{"formula": "Ba3Gd2WO9 (barium gadolinium tungsten oxide)", "sg": "Immm", "xc": "PBE+U", "unit-cell parameter a [Å]": 6.155, "b-axis lattice constant [Å]": 8.722, "c [Å]": 18.44}
{"formula": "Ba3Al2Si2", "sg": "Immm", "case": "+3% biaxial strain in the (010) plane", "expt.": "Ba3Al2Si2 (Immm): a = 4.204, b = 5.081, c = 19.57 Å (diffraction, on the paper's own axes)", "xc": "PBEsol", "unit-cell parameter a [Å]": 4.387, "b-axis lattice constant [Å]": 4.917, "c [Å]": 20.44, "volumetric mass density [g/cc]": 3.933, "average nearest-neighbour interatomic distance [Å]": 2.968, "minimum distance from Si to its nearest neighbors [Å]": 2.577}
{"formula": "Cu2MnSnO4 (copper manganese tin oxide)", "sg": "Pmn21", "xc": "PBE+U", "unit-cell parameter a [Å]": 6.838, "b-axis lattice constant [Å]": 5.686, "c [Å]": 5.607}
{"formula": "1T-platinum(IV) selenide", "sg": "P-3m1", "case": "under biaxial strain of +3% in the (0001) plane", "expt.": "unstrained PtSe2 (CdI2 type, P-3m1): a = 3.732, c = 5.072 Å; unstrained PtSe2 (P-3m1): density = 9.53 g/cm³", "xc": "PBE+D3(BJ)", "unit-cell parameter a [Å]": 3.885, "c [Å]": 4.634, "volumetric mass density [g/cc]": 9.679, "average nearest-neighbour interatomic distance [Å]": 2.553, "minimum distance from Pt to its nearest neighbors [Å]": 2.553, "longest Pt–neighbour distance in the first coordination sphere [Å]": 2.553}
{"formula": "Hf2Ti2C3N", "sg": "R3m", "case": "at p = 3 GPa", "xc": "PBE", "unit-cell parameter a [Å]": 3.164, "c [Å]": 30.75, "volumetric mass density [g/cc]": 9.394, "average nearest-neighbour interatomic distance [Å]": 2.206, "minimum distance from N to its nearest neighbors [Å]": 2.239, "longest N–neighbour distance in the first coordination sphere [Å]": 2.257}
{"formula": "MoSTe", "sg": "P-3m1", "case": "under biaxial strain of +3% in the (0001) plane", "xc": "PBE+D3(BJ)", "unit-cell parameter a [Å]": 3.418, "c [Å]": 12.75, "volumetric mass density [g/cc]": 6.579, "average nearest-neighbour interatomic distance [Å]": 2.535, "minimum distance from S to its nearest neighbors [Å]": 2.443, "longest S–neighbour distance in the first coordination sphere [Å]": 2.443}
{"formula": "Mn4BAs2", "sg": "P-62m", "xc": "PBE", "unit-cell parameter a [Å]": 9.700, "c [Å]": 3.220}
{"formula": "YSc6InN8 (yttrium scandium indium nitride)", "sg": "Cmmm", "case": "under biaxial strain of +1.5% in the (001) plane", "xc": "PBE", "unit-cell parameter a [Å]": 6.589, "b-axis lattice constant [Å]": 9.359, "c [Å]": 6.448, "volumetric mass density [g/cc]": 4.890, "average nearest-neighbour interatomic distance [Å]": 2.281, "minimum distance from Sc to its nearest neighbors [Å]": 2.229}